[r²SCAN] orthorhombic ZnMnTiS4 (space group #74): volume = 18.9 Å³/atom
[r²SCAN] tetragonal Ba4Nd2Cu2O9 (space group #118): volume = 16.3 Å³/atom [measured: volume = 16.60 Å³/atom (diffraction)]
[r2SCAN+U] BaAgFeF7 (space group Cc): volume = 14.4 Å³/atom
[r2SCAN+rVV10] monoclinic RbTl2In3Br6 (space group #12): volume = 36.2 Å³/atom
[r2SCAN+U+rVV10] Cs3TlMn2Br9 (space group P-3m1): volume = 33.2 Å³/atom
[r²SCAN] cubic YAu2Cd (space group #225): volume = 20.8 Å³/atom
[r2SCAN+rVV10] Sr11Bi10 (space group I4/mmm): volume = 36.0 Å³/atom
[r2SCAN+rVV10] tetragonal Rb2NbBr5Cl (space group #107): volume = 31.5 Å³/atom
[r²SCAN] Ni9Sn2Te (space group P4/mmm): volume = 12.6 Å³/atom
[r²SCAN] cubic GaSi23 (space group #223): volume = 22.1 Å³/atom
[r²SCAN] orthorhombic La2AgZn3 (space group #69): volume = 23.1 Å³/atom
[r²SCAN] orthorhombic Ba2Au5Al5 (space group #38): volume = 21.4 Å³/atom
[r²SCAN] orthorhombic Pd2Cu5Zn (space group #55): volume = 12.6 Å³/atom
[r²SCAN] tetragonal Mg4In15Sn (space group #123): volume = 24.8 Å³/atom
[r2SCAN+rVV10] monoclinic Zn4(C2O4)(PO4)2·2H2O (space group #14): volume = 9.9 Å³/atom [measured: volume = 10.17 Å³/atom (293 K, diffraction)]
[r2SCAN+U] RbNa2CrF8 (space group P-1): volume = 14.2 Å³/atom